Computed values

crystal  space group  case  theory  V/N [Å³/atom]  measured
cubic PY  Fm3̄m, #225  -  DFT (PBEsol)  22.0  volume 22.57 Å³/atom (diffraction)
trigonal Pt₃Se₅Te  P31m, #157  -1.5% strain applied along the [112̄0] axis  rev-vdW-DF2  21.4  -
orthorhombic MoNbSe₈W₂  Imm2, #44  +0.75% (010) biaxial strain  GFN1-xTB (tight binding)  18.9  -
Ga2AlAs3  P3m1  -  PET-OMAD-S (machine-learned potential)  22.8  -
trigonal MgO₄Zn₃  P3m1, #156  +3% (0001) biaxial strain  DFT (PBE)  12.7  -
monoclinic Ge₂N₂O  Cc, #9  +0.5% strain applied along the [010] axis  CHGNet 0.3.0 (machine-learned potential)  13.7  unstrained Ge2N2O (Cmc21): volume 13.68 Å³/atom (diffraction)
rhombohedral In₃O₆Sc  R32, #155  ordered R32 structure with 50% unlike-atom pairs  DFT (PBE)  13.0  -
hexagonal CaPb₂  P6₃/mmc, #194  -  r2SCAN meta-GGA  32.2  -
cubic CoV₂  Fm3̄m, #225  -  DFT (PBE)  14.3  -
monoclinic HfN₄Nb₂Zr  P2/m, #10  -1.6% (001) biaxial strain  DFT (PBEsol)  10.8  -
hexagonal As₂Ba  P6/mmm, #191  -  TPSS  28.6  As2Ba (Pc): volume 28.99 Å³/atom (diffraction)
tetragonal Cd₂Mg₅O₇  I4/mmm, #139  -1.5% (001) biaxial strain  DFT (PBE)  10.9  -
tetragonal AlTi  P4/nmm, #129  -  RPBE  16.9  -
rock-salt LiCl  Fm-3m  -1% biaxial strain in the (001) plane  DFT (PBEsol)  16.0  unstrained LiCl (Fm-3m): volume 17.00 Å³/atom (diffraction)
monoclinic CoNiPt₂Si₄  Pm, #6  +0.5% (001) biaxial strain  DFT (PBEsol)  13.3  -
Sn2GeSi3N8  Pm  -  DFT (PBEsol)  12.6  -